Computed values

ordered SnS$_{1.2}$Se$_{0.8}$ (#156) / HISS / computed largest spacing between adjacent energy levels near the Fermi level 1.552 eV / computed highest occupied to lowest unoccupied eigenvalue gap 1.552 eV; vs lab value: SnS1.2Se0.8 (alloy, P-3m1): band gap 1.71 eV (300 K, piezoreflectance)
Li$_2$AgMnCl$_6$ (#1), neutral manganese antisite on the lithium site (Mn$_{\mathrm{Li}}$) (site 2 of 2), pure-element reservoirs, 30-atom supercell / r2SCAN meta-GGA / defect formation energy 0.01 eV
SrCuInSe$_3$ (#11), (010) slab, thickness t = 8.1 Å / PBEsol+D3(BJ) / E$_{vac}$ − E$_{CBM}$ 3.81 eV
Mo$_2$Co$_3$Si$_4$ (#44), (010) slab, thickness t = 11.6 Å / DFT (PBEsol) / workfunction 4.68 eV
Fe2ZnAl (I-4m2), (100) surface, 7.2 Å film / mBEEF (remark: doubtful: it includes the strain energy of another functional's geometry) / surface energy γ 1.92 J/m^2
Sc$_3$GaO$_6$ (#36), neutral vacancy on the oxygen sublattice (V$_{\mathrm{O}}$) (site 1 of 4), pure-element reservoirs, 40-atom supercell / HSE06 hybrid DFT / defect formation energy 4.70 eV
Ag3In4Sn (P3m1), Cd substituting for In (next to 3 Ag and 9 In), 1 in 16 / DFT-LDA (remark: doubtful) / near-Fermi-level density of states (DOS, window half-width ≈ 0.4 eV) 0.367 states/eV per atom
Ge$_8$Si$_5$C$_3$ (#8) / GFN1-xTB (tight binding) / near-Fermi-level density of states (DOS, window half-width ≈ 0.4 eV) 0.185 states/eV per atom
MnN4H8Cl2 (C2/m), neutral Cl vacancy, 45-atom cell, from the pure elements / HSE06 hybrid DFT / defect formation energy 4.33 eV
Ge$_7$C (#44), neutral vacancy on the germanium sublattice (V$_{\mathrm{Ge}}$) (site 1 of 7), simulation box of 32 atoms / r2SCAN meta-GGA / displacement d$_{max}$ of the most displaced host atom 0.408 angstrom
Ni$_3$InSn$_5$ (#191), neutral nitrogen interstitial (N$_{\mathrm{i}}$), pure-element reservoirs, 27-atom supercell / SOGGA11 (remark: doubtful: it includes the strain energy of another functional's geometry) / defect formation energy 1.73 eV
V$_7$Al (#166), gallium dopant on an aluminum site (Ga$_{\mathrm{Al}}$), 1 of 4 replaced / r2SCAN+SOC / near-Fermi-level density of states (DOS, window half-width ≈ 0.4 eV) 1.240 states/eV per atom
PtS$_2$Cl$_2$ (#12), free-standing 2D crystal, 4 layers thick / HISS / computed energy band gap 1.79 eV
Ca$_2$RhIn$_3$ (#194), (10$\bar{1}$0) slab, thickness t = 10.2 Å / DFT (PBEsol) / workfunction 3.23 eV
Sr5Pd2In (Fmmm), Ba substituting for Sr (3-fold site), 1 in 20 / HSE06 hybrid DFT / ΔE$_{sub}$ 0.08 eV
CaO$_2$ (#71) / GAM / atomic volume 13.3 Å³ per atom